First-principles data

formula, space group, case, theory, result, measured
Ba2VSi2O8, P4bm, -, r2SCAN, volume 14.5 Å³/atom, volume = 14.53 Å³/atom (diffraction)
CaH4As2O8, P-1, (1-21) surface, r2SCAN, surface energy 0.39 J/m2, -
BaSn2Cl6, P-31m, -, HSE06, calculated least direct gap 3.80 eV, -
MgCoGe, P4/nmm, -, the RPA on the bulk modulus (on r2SCAN's orbitals), bulk modulus by the RPA 95 GPa, -
LiMgH3, R3c, -, HSE06, calculated least direct gap 5.45 eV, -
Y2CuSe, Cmcm, -, r2SCAN+rVV10, net magnetic moment 0.00 μB/atom, -
Cr3Ge, Pm-3n, "(211) surface, non-spin-polarized", PBEsol, surface energy 2.87 J/m2, -
CoScTe, F-43m, -, r2SCAN, shear modulus 74 GPa; Young's modulus 184 GPa, -